First-principles data

Q: What does HSE06 give for KNdTe4 (space group P4/nbm) (remark: 4f levels left out)?
A: The theoretical Eg^dir is 1.58 eV.

Task: estimate the GGA-PBE result for Cs₄Ag₂O (space group I4/mmm).
Answer: theoretical Eg^dir 0.72 eV

Q: What does HSE06 give for MgVO₂ (space group R3̄m)?
A: The theoretical Eg^dir is 3.53 eV.

Q: What does HSEsol give for Sr₂SiSe₄ (space group Pnma)?
A: The theoretical Eg^dir is 3.36 eV and the crystal density is 3.95 g cm⁻³.

Q: What does HSE06 give for Rb₂SrSnTe₄ (space group I4̄2m)?
A: The theoretical Eg^dir is 1.87 eV.

Task: estimate the HSE06 result for K2GeF6 (space group Fm-3m).
Answer: theoretical Eg^dir 8.73 eV and crystal density 3.04 g cm⁻³
In the lab, it shows a density of 3.01 g/cm³ (cubic).

Q: What does HSE06 give for Cs₃LaSb₂ (space group Ibam)?
A: The theoretical Eg^dir is 1.52 eV.

Task: estimate the HSE06 result for Bi₂AlI₅ (space group C2/m).
Answer: theoretical Eg^dir 1.63 eV

Task: estimate the r²SCAN result for Bi₂CuO₄ (copper bismuth oxide) (space group I4cm).
Answer: theoretical Eg^dir 1.48 eV

Q: What does r2SCAN+U give for FeOF (iron oxyfluoride) (space group P2₁/c)?
A: The theoretical Eg^dir is 2.69 eV.

Task: estimate the HSE06 result for KCuZrSe₃ (space group Cmcm).
Answer: theoretical Eg^dir 1.01 eV
Experimentally, KCuZrSe3 (Cmcm) has a band gap of 0.9 eV (powder, diffuse reflectance).

Q: What does HSE06 give for orthorhombic CsAgCl₂?
A: The theoretical Eg^dir is 4.23 eV.